DFT results

## GeSi₅Sn₄ (I-4m2, no. 119), at 2 GPa
TASK results
calculated min. direct gap: 0.775 eV

## AlGa₃P₄ (P3m1, no. 156), +3.6% shear strain between [0001] and [1-100]
HSE06 results
remark: without LO-TO splitting
highest Γ-point phonon frequency: 454 1/cm

## NPdSr₂Zn (P4/mmm, no. 123)
PBEsol results
average volume per atom: 20.8 Å^3/atom

## Al₂LaY (P4/mmm, no. 123)
r2SCAN results
ΔHf: -0.43 eV atom⁻¹

## AsCaInO (P6₃mc, no. 186)
LDA results
average volume per atom: 20.4 Å^3/atom

## SrPbCu4O4 (I-4m2)
WC results
remark: doubtful: the cell and its end members may not have kept one structure
mixing enthalpy with respect to I41/amd SrCu₂O₂ and I41/amd PbCu₂O₂: -11.48 meV/atom

## Cu3Au-type Ir₃Nb, +3% uniaxial strain along [111], other dimensions held
r2SCAN results
DOS near EF (about ±0.2 eV): 0.365 states/eV per atom
average electron speed at the Fermi level: 6.312 10⁵ m/s
total energy per atom referenced to zero strain: 26.55 meV/atom
σ (uniaxial, tension positive): 18.33 GPa

## rock-salt strontium monotelluride
evGW@r2SCAN results
calculated min. direct gap: 4.303 eV
experiment: smallest direct gap = 3.6 eV (optical spectroscopy)

## Cs4TlICl4 (I4/m)
optB88-vdW results
remark: doubtful: it includes the strain energy of another functional's geometry
mixing enthalpy with respect to I4 Cs₄TlCl₅ and I4 Cs₄TlI₅: 9.045 meV/atom

## Cu₂GaNi₂Zr (Imm2, no. 44), -1% biaxial strain in the (001) plane
HSE12 results
DOS near EF (about ±0.2 eV): 0.424 states/eV per atom
total energy per atom referenced to zero strain: 1.554 meV/atom
mean biaxial stress (tension positive): -2.054 GPa

## Br₅Cs₂ITh (I4mm, no. 107), +0.8% uniaxial strain along [100]
PBE0 results
remark: without LO-TO splitting
highest Γ-point phonon frequency: 186 1/cm

## Cd₂Te₅Zn₃ (I-4m2, no. 119)
HSE06 results
calculated band-gap energy: 1.85 eV
experiment: Cd0.4Zn0.6Te (alloy, zincblende, F-43m): optical gap = 1.7 eV (film, direct, thermally evaporated, annealed at 400 C in Ar, UV-VIS-NIR spectroscopy)